Relaxed structures from a DFT study of Se on O's site in MgAl2O4 (Fd-3m)

They can include metastable forms and reference structures, such as a clean host or a free molecule. Learned potentials proposed many of the starting structures, and made any amorphous part.

A periodic cell (Al24Mg12O47Se), relaxed in r2SCAN with forces of up to 0.17 eV/Å left:
84
Lattice="-8.0847 -4.0424 4.0424 -4.0424 4.0424 8.0847 -4.0424 8.0847 -4.0424" pbc="T T T"
Al -4.048 6.05 -1.993
Al -6.075 8.065 -1.976
O -5.95 6.15 -1.901
O -9.955 3.875 -0.164
O -4.128 6.166 -0.088
O -5.938 7.964 -0.08
Al -2.043 2.054 -0.016
Al -8.049 4.048 0.014
Al -6.014 6.052 -0.003
O -3.912 1.892 0.127
O -6.113 4.151 0.115
O -7.875 5.953 0.09
Mg -11.641 4.537 0.484
Mg -7.046 1.028 1.036
Mg -7.052 9.099 1.005
O -3.919 0.09 1.937
O -10.225 1.924 1.9
O -2.115 1.904 1.92
O -7.866 4.131 1.913
Se -10.269 5.897 1.854
O -6.099 5.962 1.927
Al -4.01 2.014 2.046
Al -5.999 4.041 2.01
Al -7.948 6.074 2.022
O -8.215 -0.087 2.098
O -5.905 2.148 2.116
O -4.105 3.928 2.147
O -8.197 8.012 2.133
O -12.288 3.875 2.169
Mg -9.142 3.129 2.982
Mg -5.068 -1.035 3.105
Mg -5.028 7.081 3.076
O -8.265 -1.871 3.859
O -10.027 -0.087 3.91
O -5.921 3.951 3.937
O -8.186 6.203 3.939
O -9.992 8.012 3.927
Al -8.108 0.04 4.017
Al -6.094 2.061 3.992
O -4.148 2.14 3.956
Al -8.094 8.112 4.03
O -6.205 0.2 4.087
O -8.018 1.976 4.107
Al -12.111 4.048 4.075
Al -4.013 4.033 4.056
O -6.192 8.213 4.139
O -7.976 10.078 4.148
O -12.034 5.953 4.25
Al -10.103 6.073 4.176
O -10.212 4.132 4.259
Mg -7.086 5.046 5.038
Mg -11.089 1.028 5.078
Mg -11.12 9.099 5.073
O -8.038 0.201 5.92
O -6.228 1.95 5.897
O -7.985 8.212 5.932
Al -6.091 0.117 6.035
Al -8.133 2.061 6.03
O -12.009 4.152 6.01
O -3.918 4.156 6.028
O -10.198 5.962 6.025
Al -14.101 8.065 6.049
Al -6.074 8.102 6.05
Al -10.115 4.041 6.126
Al -12.128 6.052 6.11
O -5.988 6.193 6.136
O -10.009 2.147 6.22
O -8.188 3.951 6.203
O -14.025 6.15 6.174
O -12.204 7.964 6.187
Mg -5.128 2.972 6.996
Mg -9.021 -1.035 7.057
Mg -9.048 7.08 7.096
O -8.169 2.139 7.976
O -9.978 3.929 8.02
O -12.213 6.166 7.997
Al -10.078 2.015 8.115
Al -8.069 4.033 8.112
Al -14.117 6.05 8.076
O -10.188 0.091 8.206
O -11.998 1.893 8.213
O -6.098 4.156 8.206
O -10.204 1.904 10.01
Al -12.14 2.054 10.082

A periodic cell (Al24Mg12O47Se, charge +2), relaxed in r2SCAN with forces of up to 0.16 eV/Å left:
84
Lattice="-8.0847 -4.0424 4.0424 -4.0424 4.0424 8.0847 -4.0424 8.0847 -4.0424" pbc="T T T"
Al -4.049 6.052 -1.996
Al -6.097 8.068 -1.984
O -5.958 6.154 -1.876
O -9.937 3.864 -0.162
O -4.09 6.224 -0.105
O -5.947 7.987 -0.077
Al -2.043 2.055 0.006
Al -8.032 4.044 0.012
Al -6.012 6.067 0.011
O -3.919 1.884 0.135
O -6.104 4.168 0.129
O -7.913 5.958 0.138
Mg -11.721 4.418 0.354
Mg -7.083 9.084 1.026
Mg -7.057 1.031 1.082
O -3.918 0.088 1.939
O -10.219 1.908 1.888
O -2.132 1.897 1.929
O -7.848 4.131 1.92
O -6.08 5.98 1.935
Al -10.105 0.007 2.022
Al -5.987 4.04 2.032
Se -10.306 5.642 1.971
Al -7.911 6.063 2.04
O -8.202 -0.092 2.141
Al -4.015 2.014 2.061
O -12.332 3.884 2.111
O -8.26 7.967 2.135
O -5.913 2.124 2.165
O -4.112 3.925 2.163
Mg -9.045 3.016 2.931
Mg -4.968 7.105 3.039
Mg -5.047 -1.031 3.078
O -10.236 4.494 3.582
O -8.235 -1.89 3.909
O -10.025 -0.093 3.937
O -8.222 6.233 3.94
O -9.999 8.062 3.945
Al -6.078 2.043 4.028
O -4.161 2.134 3.984
O -5.931 3.949 3.961
Al -12.167 4.107 3.987
Al -8.054 8.139 4.032
Al -8.113 -0.004 4.058
O -8 1.924 4.132
Al -4.029 4.04 4.073
O -6.17 8.202 4.121
O -7.968 10.096 4.132
O -6.196 0.063 4.217
O -12.012 6.029 4.249
Al -10.095 6.266 4.288
Mg -7.081 5.08 5.044
Mg -11.112 1.029 5.08
Mg -11.149 9.148 5.095
O -6.249 1.955 5.907
O -11.891 4.144 5.887
O -7.981 8.214 5.925
O -8.015 0.164 5.972
Al -8.143 2.054 6.041
O -10.164 5.924 6.037
Al -6.111 0.16 6.104
O -3.911 4.162 6.081
Al -12.136 6.067 6.103
Al -14.092 8.064 6.058
O -10.016 2.194 6.187
O -8.24 3.968 6.165
O -14.01 6.128 6.17
O -5.973 6.194 6.165
O -12.185 7.961 6.192
Al -10.099 4.067 6.311
Mg -5.154 2.967 6.978
Mg -9.086 -1.021 7.074
Mg -9.027 7.101 7.126
O -8.185 2.155 7.964
O -12.19 6.14 7.983
Al -10.087 2.002 8.143
O -9.983 3.923 8.094
Al -8.058 4.04 8.13
Al -14.096 6.041 8.074
O -10.209 0.1 8.223
O -11.996 1.904 8.228
O -6.108 4.15 8.194
O -10.192 1.896 10.023
Al -12.129 2.061 10.105

A periodic cell (Al24Mg12O47Se, charge +2, atomic moments summing to 1.5 μB), relaxed in r2SCAN with forces of up to 0.30 eV/Å left:
84
Lattice="-8.0847 -4.0424 4.0424 -4.0424 4.0424 8.0847 -4.0424 8.0847 -4.0424" pbc="T T T"
Al -4.04 6.049 -1.978
Al -6.08 8.084 -1.971
O -5.955 6.166 -1.883
O -9.964 3.896 -0.143
O -4.121 6.178 -0.088
O -5.934 7.979 -0.075
Al -2.045 2.062 -0.003
Al -8.06 4.051 0.017
Al -6.012 6.071 0.01
O -3.909 1.89 0.122
O -6.153 4.176 0.144
O -7.948 5.98 0.16
Mg -11.803 4.372 0.321
Mg -7.046 1.015 1.021
Mg -7.055 9.109 1.012
Se -10.381 5.777 1.743
O -3.911 0.098 1.914
O -10.225 1.915 1.899
O -2.125 1.907 1.926
O -7.948 4.199 1.941
O -6.069 5.975 1.936
Al -10.107 0.012 2.017
Al -4.019 2.018 2.041
Al -6.008 4.044 2.032
O -8.201 -0.092 2.109
O -5.936 2.14 2.131
O -4.124 3.921 2.146
Al -7.861 6.112 2.06
O -8.224 7.983 2.129
O -12.267 3.897 2.161
Mg -5.044 -1.018 3.038
Mg -9.108 3.044 3.016
Mg -4.987 7.107 3.072
O -8.24 -1.884 3.885
O -10.016 -0.092 3.924
O -5.94 3.947 3.942
O -8.215 6.204 3.91
O -9.996 7.983 3.901
Al -8.104 0.01 4.021
Al -6.085 2.045 3.997
O -4.162 2.134 3.963
Al -8.08 8.132 4.045
O -7.994 1.913 4.13
Al -4.027 4.038 4.052
Al -12.108 4.051 4.065
O -6.197 8.213 4.129
O -7.985 10.109 4.14
O -6.179 0.109 4.154
O -10.183 4.199 4.176
O -11.965 5.98 4.176
Al -10.064 6.111 4.264
Mg -7.079 5.065 5.046
Mg -11.104 1.015 5.079
Mg -11.113 9.109 5.07
O -7.97 0.109 5.946
O -6.238 1.949 5.886
O -7.995 8.213 5.928
Al -8.128 2.045 6.039
O -11.981 4.175 5.971
Al -14.096 8.084 6.045
Al -6.062 0.176 6.063
Al -10.093 4.045 6.117
O -3.916 4.161 6.071
O -10.188 5.975 6.056
Al -12.114 6.071 6.112
O -9.994 2.14 6.189
O -8.183 3.946 6.185
O -14.007 6.167 6.17
O -5.972 6.197 6.152
O -12.2 7.979 6.191
Mg -5.167 2.966 6.958
Mg -9.087 -1.018 7.08
Mg -9.052 7.107 7.138
O -8.162 2.135 7.963
O -9.979 3.921 8
O -12.213 6.178 8.003
Al -10.084 2.017 8.105
Al -8.072 4.038 8.098
Al -14.103 6.049 8.085
O -10.21 0.097 8.214
O -12.003 1.89 8.215
O -6.054 4.162 8.209
O -10.198 1.907 10
Al -12.128 2.062 10.079

A periodic cell (Al24Mg12O47Se, charge +4), relaxed in r2SCAN with forces of up to 0.26 eV/Å left:
84
Lattice="-8.0847 -4.0424 4.0424 -4.0424 4.0424 8.0847 -4.0424 8.0847 -4.0424" pbc="T T T"
Al -4.041 6.002 -1.974
Al -6.084 8.053 -1.979
O -5.947 6.155 -1.883
O -9.983 3.959 -0.077
O -4.121 6.135 -0.078
O -5.894 7.986 -0.091
Al -2.048 2.053 -0.017
Al -6.022 6.051 0.012
O -3.915 1.898 0.131
Al -8.09 4.093 0.078
O -6.172 4.166 0.162
Mg -11.851 4.29 0.245
O -7.955 5.991 0.191
Mg -7.03 1.021 1.037
Mg -7.018 9.092 1.03
O -3.916 0.084 1.911
O -10.235 1.891 1.922
O -2.129 1.875 1.915
O -6.045 5.97 1.94
Al -6.008 4.039 2.045
O -7.958 4.22 1.979
Se -11.297 6.071 2.009
Al -7.831 6.083 2.046
O -8.197 -0.081 2.087
Al -4.036 2.002 2.051
O -12.203 3.83 2.149
O -8.213 7.944 2.112
O -5.939 2.133 2.158
O -4.107 3.901 2.174
Mg -9.114 3.044 3.019
Mg -4.979 7.133 3.05
Mg -5.041 -1.023 3.062
O -8.173 -1.889 3.847
O -11.852 5.995 3.807
Al -8.085 0.011 3.931
O -8.211 6.196 3.871
O -9.971 7.977 3.887
O -9.974 -0.114 3.95
Al -6.075 2.03 4.005
O -4.15 2.124 3.998
O -5.945 3.923 3.97
Al -8.052 8.137 4.039
Al -12.089 3.949 4.054
Al -4.052 4.047 4.079
O -6.189 8.225 4.118
O -7.985 10.106 4.118
O -6.175 0.106 4.183
O -8.025 1.868 4.194
O -10.179 4.228 4.18
Al -9.972 6.119 4.287
Mg -7.045 5.107 5.027
Mg -11.102 0.988 5.08
Mg -11.117 9.112 5.06
O -6.303 1.916 5.913
O -12.006 4.263 5.915
O -7.991 8.181 5.918
O -7.861 -0.246 5.97
Al -8.131 2.228 6.029
O -10.248 6.021 6.041
Al -5.96 0.186 6.056
Al -10.111 4.075 6.105
O -3.92 4.168 6.093
Al -14.097 8.125 6.089
O -9.98 2.145 6.174
O -8.196 4.039 6.177
O -13.974 6.196 6.174
O -5.95 6.202 6.164
O -12.203 7.978 6.202
Al -12.111 6.106 6.29
Mg -5.193 2.958 6.927
Mg -9.342 -0.975 7.132
Mg -9.063 7.119 7.155
O -8.163 2.142 7.918
O -9.996 3.942 7.973
Al -10.098 2.046 8.11
Al -8.084 4.066 8.111
Al -14.117 6.074 8.125
O -12.233 6.208 8.089
O -12.016 1.908 8.203
O -6.034 4.161 8.206
O -10.245 0.15 8.266
O -10.195 1.939 9.995
Al -12.114 2.07 10.052
Al -14.145 4.047 10.096

A periodic cell (Al24Mg12O47Se, charge +1, atomic moments summing to 0.7 μB), relaxed in r2SCAN with forces of up to 0.18 eV/Å left:
84
Lattice="-8.0847 -4.0424 4.0424 -4.0424 4.0424 8.0847 -4.0424 8.0847 -4.0424" pbc="T T T"
Al -4.048 6.055 -1.987
Al -6.077 8.079 -1.974
O -5.964 6.161 -1.884
O -9.96 3.89 -0.158
O -4.127 6.174 -0.09
O -5.94 7.973 -0.074
Al -2.045 2.063 -0.015
Al -8.055 4.044 0.02
Al -6.02 6.068 0.011
O -3.91 1.892 0.123
O -6.136 4.176 0.125
O -7.95 5.964 0.159
Mg -11.727 4.466 0.398
Mg -7.047 1.025 1.029
Mg -7.062 9.097 1.017
Se -10.315 5.84 1.81
O -3.911 0.095 1.925
O -10.23 1.926 1.894
O -2.12 1.907 1.923
O -7.881 4.154 1.935
O -6.075 5.968 1.934
Al -4.011 2.016 2.044
Al -5.998 4.037 2.022
O -8.216 -0.084 2.093
O -5.912 2.145 2.118
O -4.112 3.925 2.145
Al -7.884 6.071 2.08
O -8.216 7.972 2.131
O -12.283 3.89 2.164
Mg -9.128 3.094 2.996
Mg -5.059 -1.017 3.061
Mg -5.004 7.101 3.077
O -8.268 -1.872 3.856
O -10.031 -0.084 3.909
O -5.924 3.942 3.943
O -8.179 6.194 3.946
O -9.994 7.972 3.909
Al -8.113 0.03 4.011
Al -6.09 2.046 3.993
O -4.149 2.136 3.959
Al -8.09 8.123 4.034
O -6.199 0.169 4.1
O -8.009 1.953 4.115
Al -12.105 4.044 4.069
Al -4.019 4.034 4.058
O -6.199 8.221 4.127
O -7.985 10.096 4.14
O -10.19 4.153 4.243
O -11.966 5.964 4.175
Al -10.044 6.071 4.241
Mg -11.095 1.025 5.078
Mg -7.07 5.039 5.055
Mg -11.108 9.096 5.063
O -8.025 0.168 5.925
O -6.23 1.935 5.895
O -7.997 8.22 5.926
Al -6.099 0.121 6.026
Al -8.132 2.046 6.035
O -12 4.175 5.988
O -10.19 5.968 6.049
Al -14.098 8.08 6.048
Al -6.075 8.105 6.05
Al -10.103 4.036 6.126
O -3.919 4.16 6.051
Al -12.114 6.068 6.104
O -5.987 6.203 6.137
O -10.007 2.144 6.213
O -8.182 3.942 6.201
O -14.009 6.162 6.161
O -12.199 7.973 6.185
Mg -5.15 2.967 6.974
Mg -9.063 -1.016 7.066
Mg -9.047 7.101 7.121
O -8.166 2.136 7.975
O -9.979 3.925 8.013
O -12.214 6.174 7.997
Al -10.081 2.016 8.113
Al -8.067 4.034 8.105
Al -14.112 6.055 8.076
O -10.2 0.095 8.214
O -12.001 1.892 8.215
O -6.073 4.16 8.206
O -10.202 1.908 10.005
Al -12.14 2.062 10.08

A periodic cell (Al24Mg12O47Se, charge +3, atomic moments summing to 0.8 μB), relaxed in r2SCAN with forces of up to 0.21 eV/Å left:
84
Lattice="-8.0847 -4.0424 4.0424 -4.0424 4.0424 8.0847 -4.0424 8.0847 -4.0424" pbc="T T T"
Al -4.041 6.049 -1.991
O -5.953 6.169 -1.874
O -9.94 3.873 -0.163
O -4.089 6.227 -0.109
O -5.953 7.988 -0.072
Al -2.042 2.059 0.019
Al -8.042 4.054 0.005
Al -6.01 6.074 0.009
O -3.919 1.888 0.136
O -6.133 4.182 0.143
O -7.951 5.978 0.176
Mg -11.791 4.333 0.269
Mg -7.084 9.105 1.02
Mg -7.056 1.022 1.08
O -3.925 0.095 1.937
O -10.222 1.907 1.884
O -2.139 1.901 1.935
O -7.916 4.202 1.931
O -6.046 5.988 1.931
Al -10.101 0 2.03
Al -5.988 4.053 2.042
Se -10.367 5.484 1.971
O -8.197 -0.099 2.149
Al -2.069 0 2.063
Al -4.026 2.023 2.057
O -12.327 3.917 2.12
Al -7.834 6.123 2.059
O -8.258 7.964 2.126
O -5.94 2.149 2.157
O -4.118 3.93 2.158
Mg -9.027 2.977 2.937
Mg -5.053 -1.021 3.066
Mg -4.95 7.117 3.052
O -10.223 4.468 3.576
O -8.204 -1.903 3.947
O -10.014 -0.097 3.945
O -8.223 6.229 3.916
O -9.996 8.042 3.915
Al -6.085 2.046 4.021
O -4.173 2.142 3.979
O -5.945 3.959 3.957
Al -12.184 4.093 4.014
Al -8.057 8.152 4.035
Al -8.102 -0.011 4.061
O -8.003 1.909 4.143
Al -4.036 4.046 4.07
O -6.176 8.205 4.121
O -7.974 10.112 4.132
O -6.188 0.074 4.204
O -11.979 6.021 4.203
Al -10.068 6.259 4.296
Mg -11.109 1.028 5.081
Mg -7.078 5.087 5.058
Mg -11.134 9.147 5.081
O -6.257 1.953 5.895
O -11.884 4.154 5.886
O -7.988 8.213 5.923
O -7.984 0.116 5.976
Al -8.141 2.043 6.045
O -10.156 5.924 6.036
Al -14.089 8.071 6.049
Al -6.096 0.172 6.075
O -3.914 4.158 6.097
Al -12.118 6.078 6.099
O -10.012 2.185 6.191
O -8.237 3.965 6.166
O -13.992 6.136 6.163
O -5.958 6.19 6.184
O -12.178 7.968 6.187
Al -10.09 4.06 6.319
Mg -5.183 2.961 6.958
Mg -9.11 -1.011 7.082
Mg -9.037 7.109 7.143
O -8.18 2.152 7.961
O -12.186 6.151 7.988
Al -10.086 1.999 8.147
O -9.981 3.918 8.097
Al -8.055 4.043 8.13
Al -14.085 6.038 8.072
O -10.217 0.099 8.225
O -11.997 1.902 8.234
O -6.091 4.152 8.201
O -10.19 1.892 10.025
Al -12.118 2.059 10.109

A periodic cell (Al24Mg12O47Se, charge +4), relaxed in r2SCAN with forces of up to 0.16 eV/Å left:
84
Lattice="-8.0847 -4.0424 4.0424 -4.0424 4.0424 8.0847 -4.0424 8.0847 -4.0424" pbc="T T T"
Al -3.995 6.022 -2.005
Al -6.058 8.078 -2.001
O -5.893 6.181 -1.927
O -9.93 3.93 -0.11
O -4.077 6.18 -0.129
O -5.863 8.002 -0.128
Al -2.08 2.056 0.011
Al -8.046 4.079 0.019
Al -5.987 6.072 -0.027
O -3.911 1.896 0.108
O -6.132 4.189 0.12
O -7.921 5.999 0.147
Mg -11.786 4.145 0.178
Mg -7.016 1.026 0.993
Mg -7.011 9.094 0.992
Se -11.485 6.164 1.78
O -3.895 0.088 1.894
O -10.187 1.877 1.878
O -2.162 1.913 1.917
O -7.923 4.22 1.926
O -6.041 5.984 1.902
Al -4.034 2.012 2.033
Al -5.99 4.058 2.001
Al -7.824 6.076 2.002
O -8.153 -0.121 2.101
O -5.928 2.153 2.121
O -12.139 3.906 2.094
O -4.101 3.921 2.132
O -8.206 7.937 2.063
Mg -5.023 -1.014 3.044
Mg -9.115 3.095 2.965
Mg -4.957 7.114 3.022
O -8.221 6.184 3.836
O -9.975 7.952 3.817
O -9.933 -0.121 3.927
Al -8.07 0.133 3.914
O -5.92 3.962 3.942
Al -6.063 2.077 3.967
O -4.143 2.145 3.974
Al -4.026 4.054 4.025
Al -8.047 8.12 4
O -8.045 -1.904 4.057
O -6.173 0.156 4.125
O -8.009 1.946 4.142
Al -12.052 4.031 4.058
O -6.171 8.189 4.102
O -7.969 10.1 4.082
O -10.153 4.235 4.154
O -11.904 6.02 4.154
Al -10.013 6.104 4.284
Mg -7.035 5.121 5.026
Mg -11.076 9.106 5.038
Mg -11.076 1.011 5.055
O -7.903 -0.073 5.927
O -6.274 1.926 5.865
O -11.956 4.196 5.942
O -7.961 8.179 5.89
Al -5.953 0.188 5.991
Al -8.112 2.193 6.017
Al -10.083 4.067 6.1
O -3.897 4.193 6.128
O -10.165 5.991 6.053
Al -12.081 6.096 6.125
O -13.974 6.183 6.148
Al -14.056 8.111 6.073
O -9.95 2.141 6.163
O -8.156 4.017 6.175
O -5.865 6.173 6.212
O -12.175 7.998 6.18
Mg -5.215 2.977 6.898
Mg -9.043 7.123 7.132
Mg -9.269 -1.06 7.225
O -8.125 2.14 7.913
O -9.964 3.92 7.976
O -12.19 6.185 7.993
Al -10.058 2.033 8.087
Al -8.077 4.055 8.099
Al -14.053 6.043 8.066
O -11.989 1.9 8.182
O -5.994 4.188 8.201
O -10.234 0.146 8.253
O -10.18 1.933 9.989
Al -12.062 2.055 10.002
Al -14.121 4.037 10.073

A periodic cell (Al24Mg12O47Se, charge +3, atomic moments summing to 0.8 μB), relaxed in r2SCAN with forces of up to 0.28 eV/Å left:
84
Lattice="-8.0847 -4.0424 4.0424 -4.0424 4.0424 8.0847 -4.0424 8.0847 -4.0424" pbc="T T T"
Al -2.018 4.004 -1.999
Al -4.056 5.991 -1.955
Al -6.083 8.055 -1.953
O -5.962 6.127 -1.885
O -9.979 3.851 -0.136
O -4.125 6.136 -0.086
O -5.945 7.949 -0.073
Al -8.086 4.033 0.026
Al -6.024 6.044 0.002
O -3.944 1.874 0.138
Al -2.127 2.025 0.07
O -6.182 4.161 0.147
O -7.972 5.976 0.154
Mg -11.853 4.126 0.294
Mg -7.075 9.083 1.007
Mg -7.063 0.994 1.057
Se -10.648 5.878 1.501
O -3.912 0.092 1.916
O -10.233 1.851 1.912
O -2.137 1.897 1.947
O -7.982 4.216 1.931
O -6.071 5.96 1.928
Al -6.026 4.041 2.026
Al -7.847 6.094 2.025
Al -4.045 2.007 2.066
O -5.953 2.151 2.135
O -4.129 3.91 2.137
O -8.265 7.941 2.111
O -8.179 -0.174 2.183
O -12.282 3.85 2.167
Mg -5.054 -1 3.043
Mg -9.156 3.083 2.989
Mg -4.987 7.087 3.049
O -5.942 3.969 3.949
O -8.294 6.158 3.852
O -10.035 7.941 3.88
O -9.962 -0.174 3.967
Al -6.104 2.075 3.997
O -4.173 2.143 3.978
Al -4.03 4.029 4.023
Al -8.115 8.097 4.034
Al -8.092 0.111 4.053
O -6.193 0.182 4.115
O -8.03 1.969 4.115
Al -12.119 4.032 4.06
O -8.007 10.067 4.137
O -7.898 -1.899 4.249
O -10.214 4.217 4.163
O -11.992 5.976 4.173
O -6.212 8.139 4.153
Al -10.121 6.094 4.3
Mg -11.087 0.994 5.083
Mg -7.086 5.088 5.06
Mg -11.138 9.083 5.07
O -6.27 1.945 5.874
O -7.992 8.139 5.936
O -8.029 0.183 5.953
Al -6.107 0.161 6.037
Al -8.147 2.074 6.042
O -11.998 4.162 5.963
Al -10.119 4.04 6.119
O -3.913 4.175 6.144
Al -12.144 6.046 6.121
O -10.217 5.96 6.076
Al -14.099 8.054 6.063
O -10.009 2.151 6.194
O -8.196 3.969 6.204
O -14.031 6.126 6.183
O -12.219 7.95 6.2
O -5.869 6.119 6.277
Mg -5.217 2.955 6.929
Mg -9.102 -1 7.091
Mg -9.097 7.087 7.159
O -8.168 2.144 7.972
O -10.008 3.909 8.016
O -12.231 6.136 8.02
Al -10.081 2.006 8.102
Al -8.122 4.029 8.114
Al -14.1 5.991 8.09
O -10.229 0.092 8.234
O -12.008 1.873 8.203
O -6.001 4.175 8.233
O -10.198 1.896 10.01
Al -12.076 2.025 10.019

A periodic cell (Al24Mg12O47Se, charge +3, atomic moments summing to 0.8 μB), relaxed in r2SCAN with forces of up to 0.25 eV/Å left:
84
Lattice="-8.0847 -4.0424 4.0424 -4.0424 4.0424 8.0847 -4.0424 8.0847 -4.0424" pbc="T T T"
Al -4.016 6.091 -1.98
Al -6.059 8.127 -1.971
O -5.932 6.22 -1.879
O -9.957 3.882 -0.145
O -4.102 6.222 -0.101
O -5.917 8.023 -0.085
Al -2.087 2.067 0.001
Al -8.053 4.051 0.023
Al -5.985 6.113 0.009
O -3.936 1.907 0.126
O -6.141 4.206 0.143
O -7.928 5.996 0.162
Mg -11.812 4.332 0.28
Mg -7.045 1.02 1.027
Mg -7.062 9.127 1.016
Se -10.367 6.022 1.399
O -3.915 0.128 1.925
O -10.205 1.928 1.901
O -2.147 1.936 1.933
O -7.944 4.233 1.944
O -6.056 6.017 1.928
Al -10.107 0.037 2.026
Al -4.035 2.036 2.048
Al -6.009 4.098 2.012
O -12.209 3.976 2.144
Al -7.844 6.137 2.066
O -8.172 -0.09 2.164
O -5.957 2.152 2.172
O -4.139 3.937 2.156
O -8.234 8.017 2.158
Mg -4.971 -1.072 2.968
Mg -9.088 3.056 3.015
Mg -4.97 7.144 3.064
O -8.31 -1.902 3.907
O -10.047 -0.072 3.939
O -5.949 4.057 3.944
O -8.245 6.229 3.886
O -4.218 2.146 3.982
Al -6.101 2.264 4.008
Al -12.079 4.096 4.046
O -9.993 8.016 3.959
Al -8.192 -0.015 4.067
O -7.92 1.859 4.106
Al -4.017 4.084 4.055
O -10.156 4.241 4.146
Al -8.062 8.162 4.065
O -6.185 8.226 4.139
O -7.986 10.143 4.139
O -11.937 6.016 4.17
Al -10.073 6.125 4.261
O -6.212 -0.452 4.42
Mg -11.128 1.044 5.09
Mg -7.114 5.136 5.059
Mg -11.108 9.144 5.111
O -6.219 1.938 5.831
O -7.987 8.243 5.934
O -7.993 0.158 5.988
O -11.962 4.196 5.954
Al -14.091 8.081 6.05
Al -8.144 2.052 6.053
Al -10.088 4.064 6.108
O -3.929 4.175 6.072
O -10.169 5.986 6.051
Al -12.102 6.086 6.106
Al -6.074 0.223 6.217
O -9.992 2.161 6.18
O -8.166 3.943 6.173
O -13.996 6.171 6.162
O -5.981 6.23 6.159
O -12.194 7.998 6.201
Mg -5.196 2.984 6.95
Mg -9.094 -1.013 7.1
Mg -9.056 7.136 7.13
O -8.152 2.148 7.969
O -9.971 3.93 8.002
O -12.196 6.183 8.003
Al -10.087 2.034 8.107
Al -8.075 4.054 8.1
Al -14.084 6.058 8.08
O -10.221 0.11 8.218
O -11.998 1.923 8.219
O -6.079 4.171 8.21
O -10.206 1.906 10.006
Al -12.138 2.071 10.084
